First-principles data

compound	space group	case	functional	remark	result	measured
AsLi2Rb	R-3m, rhombohedral	-	WC	-	lowest q = 0 optical phonon frequency ν_opt (minus sign if imaginary) 42.70 cm⁻¹	-
Cu2HgSeSiTe3	Cm, monoclinic	-2.4% uniaxial strain along [100]	DFT (PBEsol)	doubtful: the gap is so narrow that the bands may be crossed or inverted	calculated energy band gap 0.03 eV	-
H4PdPtRb4	Cmmm, orthorhombic	-	DFT (PBEsol)	-	V/N 22.6 Å³ per atom	-
Pt3Mg2Cu	P-3m1	-	MACE-MPA-0 (machine-learned potential)	-	bulk modulus B 141 GPa	-
Cu2O2ScSe2Y	P4mm, tetragonal	-	DFT (PBEsol)	doubtful	static dielectric constant ε_0 26.5	-
GaHf2Nb	P4/mmm, tetragonal	-	DFT (PBEsol)	without LO-TO splitting	highest-frequency Γ mode without LO–TO splitting 184 cm⁻¹	-
Ge4Pb3Sn5	Cm, monoclinic	-	DFT-LDA	-	formation energy from the elements 0.15 eV per atom	-
Ba2S5Zn3	Cmmm, orthorhombic	-	HSE06 hybrid DFT	doubtful	calculated lowest direct bandgap 1.152 eV	-
TeZr	P4/nmm, tetragonal	+2.4% biaxial strain in the (001) plane	rVV10	-	strain-induced change in total energy 16.62 meV per atom; average in-plane stress (tensile positive) 4.079 GPa	-
Au2Nb3	I4/mmm, tetragonal	+2.4% biaxial strain in the (001) plane	r2SCAN meta-GGA	-	lowest q = 0 optical phonon frequency ν_opt (minus sign if imaginary) 87.62 cm⁻¹	-
chalcopyrite ZnGeAs2	I-42d	+2.4% biaxial strain in the (110) plane	r2SCAN+D3(BJ)	-	strain-induced change in total energy 12.11 meV per atom; average in-plane stress (tensile positive) 3.533 GPa	-
orthorhombic AgCNS	-	-1% biaxial strain in the (001) plane	M05-2X	-	calculated energy band gap 6.06 eV	AgCNS (C2/c): band gap = 3.4 eV (powder, nanostructure, diffuse reflectance)
KSe	Cmce	-	r2SCAN meta-GGA	-	static dielectric constant ε_0 6.5	-
RbY2InS4	P-6m2	-	DFT (PBEsol)	-	elastic-constant Debye temperature T_D 287.9 K	-
O2SrZn	P3_121, trigonal	-	HISS	-	V/N 15.0 Å³ per atom	O2SrZn (Pnma): volume = 13.90 Å³/atom (diffraction)
CaGa2GePd	I4mm, tetragonal	-	r2SCAN-L	-	V/N 19.2 Å³ per atom	-
Bi2Te3	C2/m, monoclinic	-	rVV10	-	DOS within ~0.2 eV of E_F 0.075 states/eV per atom; relative energy vs. the R-3m polymorph 70.50 meV per atom	-
ordered K0.5Na0.5AgC2N2	P2/m, monoclinic	at 6 GPa	DFT (PBEsol)	-	lowest q = 0 optical phonon frequency ν_opt (minus sign if imaginary) 10.36 cm⁻¹	-
HfNiSi4	R-3m, rhombohedral	on the lattice of TiNiSi4	HSE12s	doubtful: the average over energy may be far from the value at the Fermi level itself, and can even change the other way	DOS within ~0.2 eV of E_F 0.230 states/eV per atom	-
B2PSb	R3m	+0.5% uniaxial strain along [0001]	DFT (PBEsol)	-	strain-induced change in total energy 0.336 meV per atom; stress along the uniaxial loading direction (positive for tension) 1.528 GPa	-
As4HgSSb4	R3m, rhombohedral	-	WC	doubtful: it includes the strain energy of another functional's geometry	formation energy from the elements 0.12 eV per atom	-
IrLaSb	P6_3/mmc, hexagonal	on the lattice of LaNiSb	r2SCAN meta-GGA	-	ρ_0λ along c 13.93 10⁻¹⁶ Ω m²	-
BrLaO2Pb	I4mm, tetragonal	-	TASK	-	harmonic average of the effective mass of holes over crystal directions 2.527 m₀	-
Al2Ge2La	P-3m1, trigonal	-	mTASK	-	DOS within ~0.2 eV of E_F 0.301 states/eV per atom	-